DFT results

BP (space group P6_3/mmc) by rVV10 → volume 16.6 Å³/atom [expt.: BP (F-43m): volume = 11.77 Å³/atom (diffraction)]